Computed values

Within hybrid DFT (HSE06), CuFeBr2I2 in P1 ((010)-plane biaxial strain: -1%) is found to have a lattice parameter a of 6.247 angstrom, a unit-cell edge length b of 6.366 angstrom, a unit-cell parameter c of 6.880 angstrom, a ρ_calc of 4.056 g cm⁻³, an average nearest-neighbor distance of 2.448 angstrom and a smallest first-neighbour distance of bromine of 2.359 angstrom.
NaCaSbCl6 in P312 was studied in hybrid DFT (HSE06), where its electron effective mass m* equals 1.13 m_0.
Within MACE-MPA-0 (machine-learned potential), Mn2Fe3Pt5 in P4/mmm (remark: not the ground state) is found to have a Hill shear modulus of 83.32 GPa, an E_Hill of 219.4 GPa, a C11 of 301.7 GPa, a C12 of 110.6 GPa, a C13 of 173.0 GPa and a C33 of 285.8 GPa.
Within rSCAN, Nb2O5 in C2/m (+1.12% shear strain between [100] and [010]) is found to have an electron effective mass m* of 0.75 m_0. When unstrained Nb2O5 (phase not stated) is measured, the electron mass is 3 m_e (density-of-states).
Cs2InBiI6 in R-3 was studied in MACE-MPA-0 (machine-learned potential), where its B0 equals 11 GPa.
Within GLLB-SC, MgZn5Se6 in P3m1 (same cell size and shape as MgZn5S6) is found to have a mh* (harmonic average over directions) of 0.386 m_0.
Within MACE-MPA-0 (machine-learned potential), RuAl2 in Fm-3m is found to have a longitudinal sound velocity vl (polycrystalline) of 5.727 km/s, a polycrystalline shear wave velocity of 2.501 km/s and a θD from elastic constants of 327.7 K. Experiment gives RuAl2 (orthorhombic TiSi2 type, Fddd) a Debye temperature of 520 K (ceramic, from elastic constants, ultrasonic pulse echo).
MgAgGaSe3 in Cm was studied in r2SCAN0, where its theoretical lowest direct band-gap energy E_dir equals 2.252 eV.
CaZrO3 in P4/mbm was studied in N12-SX, where its theoretical energy gap equals 5.1 eV.
Be6CdHgSe8 in F-43m was studied in hybrid DFT (HSE06), where its onset of the high-absorption region (α ≥ 10/μm) equals 3.909 eV, its R(589 nm) equals 18.84 %, its index of refraction at 589 nm equals 2.534, its extinction coefficient at 589 nm equals 0.000, its index of refraction at 193 nm equals 3.456 and its extinction coefficient at 193 nm equals 1.651.
PbVO3 in P21/m (↑↓↑↓ spin stacking of (010) planes) was studied in ωB97X, where its total magnetic moment per atom equals 0.0 μ_B/atom.
Within TM, Ba3SrTa2O9 in P63/m is found to have a theoretical lowest direct band-gap energy E_dir of 4.322 eV.